cubic SiI4 [Pa-3, No. 205] by revPBE (remark: it relaxed far from the starting structure) → volume 96 Å³ per atom; vs experiment: volume = 42.98 Å³/atom (diffraction)
defect stannite HgIn2Te4 by DFT-r2SCAN → volume 36 Å³ per atom; vs experiment: HgIn2Te4 (I-4): volume = 33.81 Å³/atom (diffraction)
AuBe5-type ZrNi5 by r2SCAN+rVV10 → volume 12 Å³ per atom
spinel NiCr2O4 [Fd-3m, No. 227] by LAK → volume 11 Å³ per atom; vs experiment: volume = 10.24 Å³/atom (302 K, diffraction)
GdScO3 [Pnma] by DFT-HSE06 → volume 12 Å³ per atom; vs experiment: volume = 12.47 Å³/atom (diffraction)
ferroelectric Sn2P2S6 by SCAN → volume 24 Å³ per atom; vs experiment: volume = 22.86 Å³/atom (diffraction)
B2 ZrCo [Pm-3m] by MACE-MPA-0 (a learned potential that was trained on PBE), at its own relaxed structure and not DFT's → volume 16 Å³ per atom; vs experiment: volume = 16.09 Å³/atom (diffraction)
orthorhombic BaFe2Se3 [Pnma, No. 62] by r2SCAN+rVV10 → volume 25 Å³ per atom; vs experiment: volume = 24.50 Å³/atom (5 K, diffraction)
Bi4GeTe7 [P-3m1] by r2SCAN0 → volume 34 Å³ per atom
calcite-type GaBO3 by PBE0 → volume 9 Å³ per atom; vs experiment: volume = 8.53 Å³/atom (100 K, diffraction)
A15 Zr3Au [Pm-3n, No. 223] by r2SCAN+rVV10 → volume 21 Å³ per atom; vs experiment: volume = 20.64 Å³/atom (diffraction)
monoclinic AlBr3 [P21/c, No. 14] by BLYP (remark: it relaxed far from the starting structure) → volume 152 Å³ per atom; vs experiment: volume = 34.16 Å³/atom (293 K, diffraction)
tetragonal GdAg2 [I4/mmm, No. 139] by PET-OMat (a learned potential that was trained on PBE), at its own relaxed structure and not DFT's → volume 22 Å³ per atom; vs experiment: volume = 21.84 Å³/atom (diffraction)
monoclinic InCl3 [C2/m, No. 12] by vdW-DF3-opt2 → volume 26 Å³ per atom
orthorhombic BaV2O6·H2O [P212121, No. 19] by r2SCAN, at 300 K with vibrations → volume 14 Å³ per atom
monoclinic CaFeSi2O6 [C2/c, No. 15] by r2SCAN0 → volume 11 Å³ per atom; vs experiment: volume = 11.27 Å³/atom (298 K, diffraction)
orthorhombic CsLu7Se11 [Cmce, No. 64] by DFT-PBE → volume 29 Å³ per atom; vs experiment: volume = 28.19 Å³/atom (293 K, diffraction)
cubic Laves phase GdFe2 by r2SCAN0 → volume 18 Å³ per atom
orthorhombic ZrGeTe4 [Cmc21, No. 36] by BLYP (remark: it relaxed far from the starting structure) → volume 64 Å³ per atom; vs experiment: volume = 29.04 Å³/atom (150 K, diffraction)
ZnCo2O4 [Fd-3m] by PBE+U → volume 10 Å³ per atom
scheelite ZrGeO4 by PBEsol, at 300 K with vibrations, on the crystal relaxed again in that → volume 10 Å³ per atom; vs experiment: volume = 10.41 Å³/atom (diffraction)
orthorhombic LaRhO3 by HSEsol → volume 12 Å³ per atom; vs experiment: volume = 12.43 Å³/atom (294 K, diffraction)
orthorhombic SbF3 [Ama2, No. 40] by HSEsol → volume 16 Å³ per atom; vs experiment: volume = 16.76 Å³/atom (diffraction)
K2SO4 [Pnma] by AM05 → volume 16 Å³ per atom; vs experiment: volume = 15.17 Å³/atom (15 K, diffraction)
NdIr2 [Fd-3m] by rVV10 → volume 20 Å³ per atom; vs experiment: volume = 18.33 Å³/atom (diffraction)
orthorhombic GdPt [Pnma, No. 62] by RPBE → volume 24 Å³ per atom; vs experiment: volume = 22.25 Å³/atom (diffraction)
beta-BeI2 by DFT-PBE (remark: it relaxed far from the starting structure) → volume 39 Å³ per atom; vs experiment: volume = 33.01 Å³/atom (diffraction)
orthorhombic perovskite SrHfO3 [Pnma, No. 62] by DFT-PBE → volume 14 Å³ per atom
orthorhombic Li2SiO3 [Cmc21, No. 36] by revPBE+D3 → volume 10 Å³ per atom; vs experiment: volume = 9.84 Å³/atom (diffraction)
211 MAX phase Ti2AlC by B3LYP → volume 14 Å³ per atom
orthorhombic BaSO4 [Pnma, No. 62] by r2SCAN+rVV10 → volume 14 Å³ per atom; vs experiment: volume = 14.45 Å³/atom (diffraction)
PbCl2-type BaBr2 by DFT-r2SCAN → volume 35 Å³ per atom; vs experiment: volume = 33.90 Å³/atom (diffraction)